First-principles data

compound; symmetry; case; functional; remark; result; expt.
V₂WO₈; Cmm2, #35; +1% biaxial strain in the (001) plane, other dimensions held; r2SCAN; -; electron band mass 0.89 m_e; -
Cd₂CrAl₃O₈; R3̄m, #166; on the lattice of Zn2CrAl3O8; PBEsol; -; calculated E_gap 1.6 eV; -
LaZnPTe; R3̄m, #166; -; r2SCAN+D3(BJ); -; formation energy from the elements -1.0 eV per atom; -
CrSi₂; Fddd, #70; -; WC; doubtful; calculated E_gap 0.0 eV; CrSi2 (P6222): band gap 0.35 eV
CsBrF2; R-3m; -; HSE06; -; calculated smallest direct gap 4.988 eV; -
LuCo; Cmcm, #63; -; PBEsol; -; cell volume per atom 18 Å^3/atom; -
HfPdSb; P-62m; -; TM; -; DOS near EF (about ±0.2 eV) 0.744 states/eV per atom; -
ordered W₀.₂₅Mo₀.₇₅Se₂; P6̄m2, #187; -; LAK; doubtful: it includes the strain energy of another functional's geometry; formation energy from the elements -0.6 eV per atom; -
ScLuZr6; P-6m2; -; PET-OMat-S (machine-learned potential); -; bulk elastic modulus 78 GPa; -
Ag₂CoSnS₄; I4̄, #82; +0.5% biaxial strain in the (001) plane; AK13; -; largest on-site spin moment 2.420 μB; -
IrCu₃; C2/m, #12; -; SevenNet-0 (machine-learned potential); -; bulk elastic modulus 175 GPa; -
GaBP₂; P3m1, #156; +1.6% biaxial strain in the (11-20) plane, other dimensions held; M08-HX; -; calculated E_gap 3.0 eV; -
Ac₄SiGeI₄; P2/m, #10; +2.4% biaxial strain in the (001) plane; rev-vdW-DF2; -; "cell length a 8.197 angstrom; cell length b 4.741 angstrom; c-axis lattice parameter 11.09 angstrom; ρ 6.028 g/cc; mean nearest-neighbour distance 3.298 angstrom; shortest bond length from Ac to its first coordination sphere 3.213 angstrom"; -
MnAl2Ge; Cmcm; spins alternating (100) planes; LDA; -; net magnetic moment μ 0.0 μB/atom; -
Mg2Sc2Co; I4/mmm; at 2 GPa; LDA; -; net magnetic moment μ 0.1 μB/atom; -
Ti₂ZnN; R3̄m, #166; +2.4% uniaxial strain along [1-100]; r2SCAN; -; "DOS near EF (about ±0.2 eV) 0.572 states/eV per atom; average vF 3.106 10⁵ m/s; E_strain 5.103 meV atom⁻¹; applied uniaxial stress (σ > 0 for tension) 5.443 GPa"; -
Cu₂Co₃In₃; P6̄2m, #189; -; r2SCAN; -; cell volume per atom 16 Å^3/atom; -
orthorhombic perovskite BaTiO₃; -; -; PBEsol; -; calculated smallest direct gap 2.495 eV; BaTiO3 (tetragonal, P4mm): smallest direct gap 3.13 eV (single crystal, 298 K, from k^2 extrapolation, optical absorption edge)
Au₂CuIn; P4/mmm, #123; on the lattice of Ni2CuIn; PBEsol; -; "reflectance at 589 nm 79.62 %; 589 nm refractive index 0.672; extinction coefficient k at 589 nm 3.224; 193 nm refractive index 1.667; extinction coefficient k at 193 nm 1.515"; -
Ta₄MgC₂As; P6̄m2, #187; -; PBEsol; -; cell volume per atom 15 Å^3/atom; -
NbZnCd2In3; C2/m; -; r2SCAN; -; DOS near EF (about ±0.2 eV) 0.251 states/eV per atom; -
SrSiCl₆; Fm3̄m, #225; on the lattice of BaSiCl6; TASK; doubtful; hole effective mass (harmonic mean over directions) 3.149 m_e; -
Cr₂Ga₂S₅; P6₃/mmc, #194; -; rev-vdW-DF2; -; net magnetic moment μ 0.6 μB/atom; -
C14H14Cl2N2OZn; P-1; at 2 GPa; r2SCAN+D3(BJ); doubtful; hole effective mass (harmonic mean over directions) 1.781 m_e; -